| Formula | Space group | System | Method | Remark | Result | expt. |
|---|---|---|---|---|---|---|
| NaBiW2O8 | C2/m, monoclinic | - | PET-MAD-S 1.6 (machine-learned potential) | - | volume 13 Å^3/atom | - |
| CoFeAl | I4mm, tetragonal | - | DFT (PBEsol) | - | density of states within about 0.2 eV of the Fermi energy 0.657 states/eV per atom; mean Fermi velocity ⟨vF⟩ 3.134 10⁵ m/s; spin polarisation of the electronic states near the Fermi level -32.30 %; largest atomic spin magnetic moment 2.049 μ_B | - |
| Sr2Zn4GeSi3 | P-4m2, tetragonal | (001)-plane biaxial strain: +2%, cell clamped out of plane | OFR2 | - | density of states within about 0.2 eV of the Fermi energy 0.223 states/eV per atom; energy difference ΔE with respect to the unstrained lattice 7.065 meV per atom; mean in-plane stress (negative in compression) 2.991 GPa | - |
| K2OsO2F4 | C2/m, monoclinic | - | r2SCAN meta-GGA | doubtful: two programs disagree under PBEsol | volume 15 Å^3/atom | - |
| SrHg2Ga2 | P4/nmm, tetragonal | (110) biaxial strain, ε = -2% | PET-OMat-S (machine-learned potential) | - | energy difference ΔE with respect to the unstrained lattice 3.778 meV per atom; mean in-plane stress (negative in compression) -1.184 GPa | - |
| Sc2NiGaO6 | R3 | on the lattice of Sc2NiAlO6 | DFT (PBEsol) | - | net magnetization 0.1 μB per atom | - |
| Cu6AlGaPtO8 | F-43m, cubic | - | MACE-MPA-0 (machine-learned potential) | - | lowest zone-center optical phonon frequency (negative if imaginary) -33.15 1/cm | - |
| CaIrIn | Pnma, orthorhombic | - | MACE-MPA-0 (machine-learned potential) | without LO-TO splitting | highest Γ-point phonon frequency 183 1/cm | - |
| Cr3NbV2N6 | P3m1, trigonal | - | PET-OMat-S (machine-learned potential) | - | lowest zone-center optical phonon frequency (negative if imaginary) 74.43 1/cm | - |
| Pd9Ni2S | P4/mmm, tetragonal | - | r2SCAN meta-GGA | doubtful | net magnetization 0.4 μB per atom | - |
| Mg2Hg3S4Se | I-4m2, tetragonal | - | PET-OMat-S (machine-learned potential) | - | bulk modulus K 49 GPa | - |
| V4W4Sn | Imm2 | at 2 GPa | DFT (PBEsol) | - | density of states within about 0.2 eV of the Fermi energy 0.950 states/eV per atom | - |
| Y5Sc3As2P6 | R-3m, rhombohedral | - | r2SCAN meta-GGA | - | lattice constant a 7.910 Å; c lattice constant 19.36 Å; ρ_calc 4.346 g/cm3; average nearest-neighbor distance 2.769 Å | - |
| Cd3Be5S4Se4 | P3m1, trigonal | under 4 GPa | HSE06 hybrid DFT | - | me* 0.34 mₑ | - |
| MgZnSe2 | Fdd2 | - | r2SCAN meta-GGA | - | volume 24 Å^3/atom | - |
| RbAgBr3 | I4/m | - | PET-MAD-S 1.6 (machine-learned potential) | - | ΔEf -1.2 eV per atom | - |
| wadsleyite (Mg2SiO4) | Imma, orthorhombic | (001)-plane biaxial strain: +3.6%, cell clamped out of plane | MS-PBEl | - | calculated VBM–CBM gap 4.9 eV | unstrained Mg2SiO4 (forsterite, Pnma): band gap 8.7 eV (300 K, normal-incidence specular reflectance) |
| HgMn3Se3Te | P3m1, trigonal | - | WC | not the ground state | largest atomic spin magnetic moment 4.285 μ_B | - |
| Ta2NbMo5 | I4/mmm | - | r2SCAN meta-GGA | - | ΔEf -0.2 eV per atom | - |
| K4Sn4As2BiSb | I4mm | - | HSE06 hybrid DFT | - | volume 36 Å^3/atom | - |
| Ru4Co2NiAl7 | C2/m, monoclinic | - | HISS | - | calculated VBM–CBM gap 0.0 eV | - |
| C18H4F4N4S4 | P-1, triclinic | under 1 GPa | r²SCAN+D3(BJ) | - | volume 11 Å^3/atom | C18H4F4N4S4 (P-1) at ambient pressure: volume 12.15 Å³/atom (93 K, diffraction) |
| Hf3Co2Ir2Si5 | Pmm2, orthorhombic | - | BEEF-vdW | - | density of states within about 0.4 eV of the Fermi energy 0.490 states/eV per atom | - |
| RbAlAsH | P63mc, hexagonal | fixed RbAlPH cell | HSE06 hybrid DFT | - | bulk modulus K 48 GPa | - |
| Mn3AuN | P-4m2 | -3% biaxial strain in the (110) plane | r2SCAN meta-GGA | - | volume 13 Å^3/atom | - |
| Cd3ZnS3Se | Amm2, orthorhombic | - | DFT (PBEsol) | - | ΔEf -0.6 eV per atom | - |
| CoPd2NiGe8 | C2, monoclinic | - | DFT (PBEsol) | - | density of states within about 0.4 eV of the Fermi energy 0.361 states/eV per atom | - |
| MnPd4Cu3Ni | Fmm2, orthorhombic | under 2 GPa | DFT (PBEsol) | - | longest Pd–X distance (X = first-shell neighbor) 2.778 Å; volume strain εV -1.058 % | - |
| AgZn5 | P4/mmm | - | HSE06 hybrid DFT | - | ΔEf 0.0 eV per atom | - |
| BaPbIrGe2 | I4mm, tetragonal | - | HSE06 hybrid DFT | - | elastic constant C33 144.1 GPa; elastic constant C44 32.64 GPa; νH 0.285; longitudinal acoustic velocity (polycrystalline average) 3.823 km/s; aggregate shear-wave velocity VS 2.094 km/s; Debye temperature derived from elastic moduli 242.5 K | - |
| ScGa6As7 | R3m, rhombohedral | - | HSE06 hybrid DFT | - | ΔEf -0.5 eV per atom | - |
| Sc5Sb4S | Immm | -1.6% uniaxial strain along [010] | r2SCAN meta-GGA | - | lattice constant a 4.056 Å; lattice parameter b 5.705 Å; c lattice constant 20.50 Å; ρ_calc 5.208 g/cm3; average nearest-neighbor distance 2.822 Å; shortest Sb nearest-neighbour distance 2.857 Å | - |